Computed values

Compound	Space group	System	Theory	Remark	Result	measured
IrPtO4	Cmmm	+2% uniaxial strain along [100], other dimensions held	PBE	-	DOS within ~0.2 eV of EF 0.743 states/eV per atom; E_strain 5.392 meV/atom; uniaxial stress σ (positive in tension) 7.765 GPa	-
ordered BaZr0.5Ti0.5O3	Fm-3m, #225	-	SevenNet-0 (machine-learned potential)	-	atomic volume 14 Å3/atom	-
Fe2CoPt	P2/m, #10	at the lattice parameters of Fe2CoNi	PBEsol	-	DOS within ~0.2 eV of EF 1.046 states/eV per atom; Fermi velocity averaged over the Fermi surface 2.751 10⁵ m/s; spin polarization near EF -40.75 %; maximum spin magnetic moment on a single atom 2.494 μ_B	-
Ba2SrHf3O9	P4/mmm, #123	-	LDA	doubtful: it includes the strain energy of another functional's geometry	ΔHf -3.7 eV per atom	-
aluminum sulfide	R-3c, #167	+1% (0001) biaxial strain	PBEsol	-	computed minimum direct band gap 2.741 eV	unstrained Al2S3 (P61): band gap 4.1 eV
LuVS4	I4_1/amd, #141	uniaxial ε_[110] = -3%, ε⊥ = 0	PBEsol	-	electron effective mass 0.48 mₑ	-
Sr2ZrSnO6	P4/mmm, #123	-	AM05	-	ΔHf -2.8 eV per atom	-
ZrTiO4	C2/m	+1.5% biaxial strain in the (010) plane	PBEsol	-	lowest q = 0 optical phonon frequency ν_opt (minus sign if imaginary) 106.6 1/cm	-
Al2CS	R3m	-	PBE	without LO-TO splitting	ω_max(Γ) 719 1/cm	-
SrMnBi2	I-4m2	-	B3LYP	-	maximum spin magnetic moment on a single atom 4.150 μ_B	SrMnBi2 (I4/mmm): ordered moment 3.75 μB (for Mn, at 10 K, by neutron diffraction, on a single crystal)
ScBi2SbSe6	R3m, #160	-	PET-OMAD-S+D3(BJ) (machine-learned potential)	-	lowest q = 0 optical phonon frequency ν_opt (minus sign if imaginary) 25.75 1/cm	-
Cd2PI	R-3m	-	MACE-MPA-0 (machine-learned potential)	-	atomic volume 26 Å3/atom	-
Ti2MoVSi4	Pmm2, #25	-	r²SCAN	-	DOS within ~0.2 eV of EF 0.548 states/eV per atom	-
alumina	Pnnm, #58	-	HSE06@PBE	-	computed minimum direct band gap 5.140 eV	Al2O3 (hR10, R-3c): band gap 8.7 eV (ceramic, >99% purity)
ordered Zn0.25Cd0.75Se	I-42m, #121	-	PBE+D3(BJ)	-	cell parameter a 6.397 Å; cell parameter along the c axis 9.165 Å; volumetric mass density 6.363 g/cm3; average nearest-neighbor distance ⟨dNN⟩ 2.621 Å; smallest first-neighbour distance of zinc 2.560 Å; d_max from Zn to its first coordination shell 2.560 Å	-
TlAsS2	R-3m, #166	-	r²SCAN	-	lowest q = 0 optical phonon frequency ν_opt (minus sign if imaginary) -93.37 1/cm	-